[PBE] Nb(1 1 0) slab, 13.8 Å film (remark: doubtful: it includes the strain energy of another functional's geometry): γ_surf = 2.06 J/m^2 [lab value: Nb (Im-3m): mean surface energy = 2.1 J/m² (high temperature, near melting point)]
[LDA (VWN)] hexagonal La2O3(0001) slab, 18.1 Å film (remark: doubtful: it includes the strain energy of another functional's geometry): γ_surf = 0.95 J/m^2
[PBE] hexagonal HfMoN2(11-20) slab in P-6m2, 8.9 Å film: average nearest-neighbor distance = 2.124 Å, slab thickness d between the centres of the outermost atoms = 7.587 Å, smallest interatomic separation = 2.019 Å
[PET-MAD-S 1.6 (machine-learned potential)] monoclinic SnPbSi3CGe4 in Cm: volume per atom = 21.6 Å^3/atom
[PBE] γ-TiCu in P4/nmm, neutral Cu vacancy, 32-atom cell (remark: doubtful: the result may have an error that comes from the set-up or the analysis): average outward displacement of the defect's nearest neighbors = -0.044 Å
[HSE06@PBE] CaF2, (111)-oriented film, about 13 Å thick, with H for the outermost F: theoretical energy band gap = 5.67 eV
[PBEsol] tetragonal SrHfBi6 in P4/mmm: cell length a = 5.157 Å, lattice parameter c = 8.790 Å, volumetric mass density = 10.79 g/cm³, average nearest-neighbor distance = 3.324 Å, mean separation ⟨d⟩ between bismuth and its 8 closest neighbors = 3.392 Å
[PBEsol] rhombohedral PbCdSeTe in R3m, Sb_Te defect, under +3% of biaxial strain in the (0001) plane (on the ordered crystal's own axes), 1 in 7: ΔE_sub = 1.14 eV
[r2SCAN] hexagonal Cu3Sn in P6_3/mmc, Cd_Sn defect, 1 in 6 (remark: doubtful): ΔE_sub = 0.15 eV
[PBE] wurtzite BP(10-10) slab in P6_3mc, 8.3 Å film: theoretical minimum direct band gap = 1.760 eV [lab value: BP (F-43m): smallest direct gap = 4.25 eV (film, photo- and electroreflectance)]
[PBEsol] R8 Si(10-11) slab in R-3, 10.4 Å film, hydrogen-capped: theoretical minimum direct band gap = 0.804 eV [lab value: bulk Si (Fd-3m): smallest direct gap = 3.37 eV (0 K, at Gamma point)]
[r2SCAN+rVV10] β-PbO, two-dimensional (2D) nanosheet, 2 layers: energy of cleavage = 0.37 J/m^2